DFT results

VTaSe$_5$ [I4mm] was studied in PET-OMAD-S (machine-learned potential) (remark: without LO-TO splitting), where its top optical phonon equals 309 cm-1.
BN [P$\bar{6}$m2] ([1$\bar{1}$00]–[0001] shear strain: +2.25%) was studied in rev-vdW-DF2 (remark: doubtful: differences from other cells or methods may come from unequal k-meshes, smearings or other settings; without LO-TO splitting), where its top optical phonon equals 1345 cm-1. Measurements on unstrained BN (hexagonal, AA' stacking, P63/mmc) find a highest zone-centre phonon of 1366 cm⁻¹ (Raman spectroscopy).
ordered Cs$_{0.5}$K$_{1.5}$Se$_3$ [Cm] was studied in PET-MAD-S 1.6 (machine-learned potential) (remark: without LO-TO splitting), where its top optical phonon equals 258 cm-1.
Within MACE-MPA-0+D3(BJ) (machine-learned potential), SnSi3O8 [C2] (remark: without LO-TO splitting) is found to have a top optical phonon of 1123 cm-1.